First-principles data

Crystal, Space group, System, Theory, Remark, Result, measured
orthorhombic Y₁₂Co₅Bi, Immm, -, r2SCAN meta-GGA, -, mean atomic volume 25 Å³/atom, -
NiRh2Te4, C2/m, -, r2SCAN meta-GGA, -, net magnetic moment μ 0.0 μ_B/atom, -
monoclinic Ag₃NiF₆, P2₁/c, -, r²SCAN+U, -, formation energy per atom -1.6 eV/atom, -
rhombohedral LiMgH₃, R3c, -, r2SCAN meta-GGA, -, average energy required to remove all H₂ 1.08 eV per molecule; maximum mass loss as H₂ 8.82 %, -
MnCo5Ga2, P4/mmm, -, r2SCAN meta-GGA, -, net magnetic moment μ 1.3 μ_B/atom, -
tetragonal KInSe₂(1 0 0) slab, I4/mcm, -, r2SCAN meta-GGA, -, specific surface energy 0.2 J m-2, -
trigonal Ba₂H₃I, P-3m1, -, "diffusion Monte Carlo on cohesion (with LDA's fixed nodes, against r²SCAN)", -, diffusion Monte Carlo correction to the cohesive energy 0.02 eV/atom, -
cubic rubidium hexaboride (RbB₆), Pm-3m, -, r2SCAN meta-GGA, -, formation energy per atom 0.0 eV/atom, -
orthorhombic MgTi₄N₅, Immm, -, r2SCAN meta-GGA, -, density 4.99 g/cc; energy relative to competing phases 7 meV/atom; energy of cohesion 6.24 eV/atom; D(E_F) 0.30 per eV per atom, -
monoclinic Ba₂NdRuO₆, C2/m, -, r2SCAN meta-GGA, 4f levels left out, calculated E_gap 1.0 eV, -
monoclinic Ag₂HgSnSe₂S₂, C2, -, r²SCAN+rVV10, -, formation energy per atom -0.3 eV/atom, -
high-temperature clinoenstatite (MgSiO3), C2/c, -, r²SCAN+rVV10, -, net magnetic moment μ 0.0 μ_B/atom, -
hexagonal titanium aluminium carbide 312 (Ti₃AlC₂), P6₃/mmc, -, r2SCAN meta-GGA, -, density 4.25 g/cc; energy relative to competing phases -9 meV/atom; energy of cohesion 6.36 eV/atom; D(E_F) 0.28 per eV per atom, density 4.2 g/cm³ (312 MAX phase)
monoclinic LiSrGaN₂, C2/m, -, the RPA on formation and cohesion (on r²SCAN's orbitals), -, cohesive energy in the random-phase approximation 3.77 eV/atom; RPA formation energy -0.73 eV/atom, -
tetragonal Ti₃Tc₂Sn, P4/mmm, -, r2SCAN meta-GGA, -, bulk modulus B_0 172 GPa, -
orthorhombic KSbTeO₆, Imma, -, r2SCAN meta-GGA, -, net magnetic moment μ 0.0 μ_B/atom, -
Zr5Sn3O, P63/mcm, -, r2SCAN meta-GGA, -, modulus of elasticity in shear 67 GPa; modulus of elasticity 172 GPa, -
triclinic BGGSe (BaGa₂GeSe₆), P1, "gap: HSE06, wavelength: 589, thickness: 500", "r²SCAN with independent particles and HSE06's gap, at 589 nm", -, real part of the refractive index at 589 nm (provided the direct gap exceeds the photon energy) 2.73; double refraction at 589 nm (if that is longer than the direct-gap wavelength) 0.109, -
yttrium ruthenate pyrochlore, -, "u: 5.2, double counting: following, bands: pbesol, kelvin: 600", "PBEsol+DMFT at 600 K with U = 5.2 eV, paramagnetic", -, charge gap of the paramagnetic DMFT solution 0.0 eV; maximum persistent local magnetic moment along one axis in the paramagnetic state (DMFT) 1.69 Bohr magnetons; largest equal-time local moment along one axis in DMFT 2.08 Bohr magnetons, -
AlVO4-type aluminium orthophosphate, -, -, the RPA on formation and cohesion (on r²SCAN's orbitals), -, cohesive energy in the random-phase approximation 5.58 eV/atom; RPA formation energy -2.85 eV/atom, "AlPO4 (P3221): formation enthalpy -2.995 eV/atom (298.15 K, HF solution calorimetry of Juza et al.)"
LaCuNb2O7, P4/mmm, -, r2SCAN meta-GGA, -, mean atomic volume 16 Å³/atom, -
KPF6, R-3, -, r2SCAN meta-GGA, -, formation energy per atom -3.0 eV/atom, KPF6 (phase not stated): formation enthalpy -2350.6 kJ/mol
tetragonal Mn₃P(1 0 0) slab, I-4, -, r2SCAN meta-GGA, -, specific surface energy 1.5 J m-2, -
zinc aluminate spinel, Fd-3m, -, AFQMC on cohesion (with the RPA's size correction), -, AFQMC cohesive energy 5.77 eV/atom; correlation share of E_coh 31 %, -
tetragonal Ni₅GaAs, P4/mmm, -, r2SCAN meta-GGA, -, calculated E_gap 0.0 eV, -
rhombohedral ZnZrN₂, R-3m, -, r2SCAN meta-GGA, -, formation energy per atom -1.0 eV/atom, -
monoclinic dicalcium ruthenate (Ca₂RuO₄), P2₁/c, (0 1 0) surface plane, r2SCAN meta-GGA, -, specific surface energy 1.1 J m-2, -
SrCd2P2, P-3m1, -, r2SCAN meta-GGA, -, net magnetic moment μ 0.0 μ_B/atom, -
MgVO3, Pnma, -, r²SCAN+U, -, formation energy per atom -2.7 eV/atom, -
tetragonal LiBSe₂, I-42d, -, diffusion Monte Carlo on cohesion (with LDA's fixed nodes), -, cohesive energy E_coh from diffusion quantum Monte Carlo 3.89 eV/atom, -
β-white elemental phosphorus, -, -, HSE06 hybrid DFT, -, calculated E_gap 3.8 eV, band gap 1.9 eV (fibrous red phosphorus)
tetragonal Mn₅SiB₂(1 1 2) slab, I4/mcm, -, r2SCAN meta-GGA, -, specific surface energy 2.2 J m-2, -